DFT results

crystal  space group  case  functional  remark  result  expt.
FeSi-type ruthenium monosilicide (001) surface  -  4.7 Å thin film  GGA-PBEsol  -  surface energy 2.32 J/m2  -
ZrTiN2  P4/mmm  -  LDA  -  density of states within about 0.4 eV of the Fermi level 0.400 states/eV per atom  -
orthorhombic antimony(III) selenide  Pnma  2D sheet, 2-layer  LDA  -  cleavage energy 0.37 J/m2  -
ThPt2  Fd-3m  Lu at the Th position, on 1 of 8 sublattice sites  PET-OMat-S (machine-learned potential)  -  substitution energy -0.55 eV  -
zinc-blende aluminium phosphide (110) surface  F-43m  3.8 Å thin film  HSE  -  calculated band gap 3.05 eV  bulk AlP (F-43m): band gap = 2.45 eV (300 K, indirect)
ordered GaAs0.2Sb0.8 (100) surface  I-4  14.3 Å thin film  GGA-PBEsol  -  mean distance to the nearest neighbour 2.592 Å; distance between the film's outermost nuclei 13.30 Å; shortest distance between two atoms 2.466 Å  -
zinc-blende indium(III) phosphide (110) surface  F-43m  4.2 Å thin film  GGA-PBE  -  electron affinity 3.58 eV  electron affinity = 4.38 eV (single crystal, (110) face, photoelectric threshold minus gap)
GeTe (germanium monotelluride)  P6_3/mmc  (10-10) surface, 18.4 Å thin film  PW91  -  work function 4.41 eV  GeTe (R3m): work function = 4.8 eV (2e+20 carriers per cm³, p-type, from Al-Al2O3-GeTe junction, tunnelling)
PdSe2  Pa-3  (110) surface, 8.8 Å film  LDA  -  calculated band gap 0.00 eV  bulk PdSe2 (layered pentagonal, Pbca): band gap = 0.49 eV (300 K, photoconductor spectral response)
ordered Ta2.5Nb0.5CN2  Imm2  -  GGA-PBE  -  mean distance from Nb to its 3 nearest neighbours 2.069 Å  -
B11 TiCu (100) surface  -  9.4 Å thin film  PET-OMat-S (machine-learned potential)  -  surface energy 2.06 J/m2  -
rhombohedral barium titanium oxide  -  -  GGA-PBEsol  -  mean electronic relative permittivity 6.097; long-wavelength refractive index (mean over directions) 2.469; birefringence (extraordinary less ordinary index) -0.084  BaTiO3 (P4mm): electronic permittivity = 5.8 (square of refractive index), refractive index = 2.365 (at 546 nm); BaTiO3 (tetragonal, P4mm): size of the birefringence = 0.055 (single crystal, 298 K, negative, n_c - n_a = -0.055)
TiGeSi  C2/c  -  LDA  -  density of states within about 0.2 eV of the Fermi level 0.370 states/eV per atom  -
Hf3ScN4  Pm-3m  -  GGA-PBEsol  doubtful  density of states within about 0.4 eV of the Fermi level 0.258 states/eV per atom  -
MgCd3Te4  R3m  (11-20) surface, 9.2 Å film  GGA-PBEsol  -  ionization potential 5.43 eV  -
ordered In0.6Ga0.2Al0.2P (010) surface  Imm2  6.0 Å thin film  GGA-PBEsol  -  mean distance to the nearest neighbour 2.434 Å; distance between the film's outermost nuclei 4.621 Å; shortest distance between two atoms 2.356 Å  -